DFT results

Within GW (G0W0@PBEsol), In2SeS (P-6m2, no. 187) is found to have a calculated min. direct gap of 1.044 eV.

Within PET-OMAD-S (machine-learned potential), BaMgBi2Sb2 (Cm) is found to have a volume of 31.6 Å^3/atom.

Within WC, AlInZr2N4 (Cmmm, no. 65) is found to have a N(E) within ~0.2 eV of E_F of 0.263 states/eV per atom.

Within DFT-PBE, GeSi2N4 (Imma, no. 74) ((001) in-plane biaxial strain of -0.8%) is found to have a calculated min. direct gap of 1.934 eV.

NaPO3 (sodium metaphosphate) (R3m, no. 160) was studied in DFT-r2SCAN (remark: doubtful: it includes the strain energy of another functional's geometry), where its E_form equals -2.12 eV/atom. Measurements on (NaPO3)3 (Pnma) find a formation enthalpy of -878.6 kcal/mol, or -2.54 eV/atom (298 K).

Within DFT-r2SCAN, CoAgIn5Sn (P4mm) (at 1.5 GPa) is found to have a calculated bandgap of 0.00 eV.

Within PET-OMAD-S (machine-learned potential), CdMg3Se2Te2 (Pm, no. 6) is found to have a volume of 30.0 Å^3/atom.

Mo2SSe2Te (P3m1) (at 6 GPa) was studied in PBE+D3(BJ), where its volume equals 18.5 Å^3/atom.

cubic perovskite potassium trifluoronickelate (+2.4% axial strain in the [110] direction) was studied in DFT-PBE, where its largest on-site spin moment equals 1.541 μB, its strain energy equals 1.951 meV atom⁻¹ and its longitudinal stress in uniaxial tension (+) or compression (−) equals 2.098 GPa. Experiment gives unstrained KNiF3 (perovskite, Pm-3m) an ordered moment of 2.2 μB (for Ni).

Zr3HfO8 (I-42m) was studied in SevenNet-l3i5 (machine-learned potential), where its energy relative to the P-4m2 ordering equals -1.315 meV atom⁻¹.

Within RPBE, NbN (niobium(III) nitride) (Fm-3m, no. 225) is found to have a volume of 10.9 Å^3/atom. Experiment gives it a volume of 10.52 Å³/atom (diffraction).

Within DFT (LDA), TiSi3O8 (P3m1, no. 156) ((10-10) in-plane biaxial strain of +3%) is found to have a directionally averaged hole effective mass (harmonic mean) of 1.401 m_0.

BaSr2Ti3O9 (Cmmm, no. 65) was studied in DFT-PBEsol, where its volume equals 12.1 Å^3/atom.

ScGa2AlS6 (R3, no. 146) was studied in DFT-PBEsol, where its frequency of the lowest Γ-point optical mode (negative values denote imaginary frequencies) equals 80.36 cm⁻¹, its average ε_∞ equals 9.597 and its isotropically averaged refractive index n(λ → ∞) equals 3.098.

Within PBE+U, Eu2OsGa6Al2 (P4/mmm) is found to have a largest on-site spin moment of 6.670 μB.

Within PET-OMat-S (machine-learned potential), Ta3AlC2 (P63/mmc, no. 194) is found to have a volume of 13.4 Å^3/atom. In the lab, it shows a volume of 13.18 Å³/atom (293 K, diffraction).